Computed values

When PbAlS<sub>2</sub>F (#123) ([001], [100] shear strain component = +2.25%) is calculated with LDA (remark: doubtful: the gap is so narrow that the bands may be crossed or inverted), the calculated VBM–CBM gap is 0.14 eV.

We ran HSE06 on LiCrO<sub>2</sub> (#12) and found that its calculated VBM–CBM gap is 4.73 eV.

When PbTiO<sub>3</sub> (#160) is calculated with PBE, the calculated VBM–CBM gap is 2.46 eV.

We ran SCAN on Al<sub>3</sub>B<sub>5</sub>C (#38) ((001) in-plane biaxial strain of +3%) and found that its calculated VBM–CBM gap is 0.00 eV.

We ran HSE06@PBE on PbZnS<sub>2</sub> (#156) (same cell size and shape as PbZnSe<sub>2</sub>) and found that its calculated VBM–CBM gap is 1.57 eV.

We ran LDA on NiP<sub>2</sub>SnSe<sub>6</sub> (#5) and found that its calculated VBM–CBM gap is 0.00 eV.

When Ba<sub>2</sub>CdGeO<sub>5</sub> (#25) (6 GPa) is calculated with PBE, the calculated VBM–CBM gap is 0.00 eV.

When an atomically thin sheet of BiSbSeTe<sub>2</sub> (+1% equibiaxial in-plane strain) is calculated with HSE06@PBE, the calculated VBM–CBM gap is 1.16 eV.

We ran WC on AlGaO3 (R32) and found that its calculated VBM–CBM gap is 4.00 eV. When AlGaO3 (alloy, R-3c) is measured, the band gap is 6.45 eV (film, XPS energy-loss onset).

When CuAlS<sub>2</sub> (#122) (same cell size and shape as CuAlSe<sub>2</sub>) is calculated with HSE06, the calculated VBM–CBM gap is 1.81 eV. Measurements on unstrained CuAlS2 (chalcopyrite, I-42d) find a band gap of 3.5 eV.

We ran r2SCAN on GeSn<sub>3</sub>O<sub>8</sub> (#12) and found that its calculated VBM–CBM gap is 1.76 eV.

When HfNbCN (#160) (under uniaxial strain of +1.5% in the [1-100] direction) is calculated with LDA, the calculated VBM–CBM gap is 0.00 eV.

We ran r2SCAN on InBNP (#160) and found that its calculated VBM–CBM gap is 0.22 eV.

We ran WC on Cd<sub>3</sub>HgSe<sub>4</sub> (#166) and found that its calculated VBM–CBM gap is 0.00 eV.

When NbN (I41md) is calculated with WC, the calculated VBM–CBM gap is 0.25 eV. As measured, NbN (δ, cubic, Fm-3m) has a band gap of 0 eV (a metal, no gap).

When GeSi<sub>9</sub> (#8) (under uniaxial strain of -1% in the [010] direction) is calculated with HSE06@PBE, the calculated VBM–CBM gap is 1.06 eV.